Computed values

Q: What does r2SCAN give for rhombohedral Ba2Mg16Zn (R3m)?
A: The volume is 26.1 Å³ per atom.

Q: What does r2SCAN give for hexagonal Rh2SnBi (P-6m2)?
A: The volume is 20.0 Å³ per atom.

Q: What does r2SCAN give for trigonal YScCTe (P-3m1)?
A: The volume is 20.3 Å³ per atom.

Q: What does r2SCAN give for orthorhombic La6Ga2Sn (Immm)?
A: The volume is 32.6 Å³ per atom.

Task: estimate the r2SCAN result for tetragonal Y2Cu3AuAl4 (P-4m2).
Answer: volume 17.6 Å³ per atom

Task: estimate the r2SCAN result for tetragonal TmCo2B2C (I4/mmm).
Answer: volume 10.5 Å³ per atom

Q: What does r²SCAN+rVV10 give for monoclinic C16H14MnN8 (P2_1/c)?
A: The volume is 10.6 Å³ per atom.

Q: What does r2SCAN give for monoclinic Sc6CS3 (P2_1/c)?
A: The volume is 17.7 Å³ per atom.

Task: estimate the r²SCAN+rVV10 result for Ba5ZnI4 (I4/m).
Answer: volume 42.0 Å³ per atom

Task: estimate the r2SCAN result for Ca4AgInN2 (Amm2).
Answer: volume 21.3 Å³ per atom

Q: What does r²SCAN+rVV10 give for monoclinic Zr2NbTe6 (C2/m)?
A: The volume is 30.4 Å³ per atom.

Q: What does r²SCAN+U+rVV10 give for HgMnBr5 (P-1)?
A: The volume is 29.1 Å³ per atom.

In the lab, BaNi2Si2 (Cmcm) shows a volume of 19.70 Å³/atom (diffraction).
Task: estimate the r2SCAN result for orthorhombic BaNi2Si2 (Cmcm).
Answer: volume 19.7 Å³ per atom

Task: estimate the r²SCAN+rVV10 result for orthorhombic Sr8As2P3 (Cmmm).
Answer: volume 31.6 Å³ per atom

Task: estimate the r2SCAN result for tetragonal Ce2TcNi3Si4 (P-4m2).
Answer: volume 15.8 Å³ per atom

Q: What does r²SCAN+U give for orthorhombic K2SrNpF8 (Pmmm)?
A: The volume is 16.8 Å³ per atom.

Q: What does r²SCAN+U give for tetragonal Rb2CuNiCl6 (I4/mmm)?
A: The volume is 23.9 Å³ per atom.

Q: What does r2SCAN give for monoclinic MnZn6Ga2 (C2/m)?
A: The volume is 14.6 Å³ per atom.

Task: estimate the r²SCAN+rVV10 result for monoclinic Tl3La2AcTe6 (C2/m).
Answer: volume 38.1 Å³ per atom

Q: What does r²SCAN+U give for trigonal InCrVF6 (P312)?
A: The volume is 16.4 Å³ per atom.

Task: estimate the r2SCAN result for YPSe (Pnma).
Answer: volume 21.3 Å³ per atom

Q: What does r2SCAN give for tetragonal WSi (P4/nmm)?
A: The volume is 14.0 Å³ per atom.

In the lab, C7H5CuN5O3 (P-1) shows a volume of 11.12 Å³/atom (293 K, diffraction).
Q: What does r²SCAN+rVV10 give for triclinic C7H5CuN5O3 (P-1)?
A: The volume is 10.3 Å³ per atom.

Task: estimate the r2SCAN result for NbFeNi2 (P4/mmm).
Answer: volume 12.3 Å³ per atom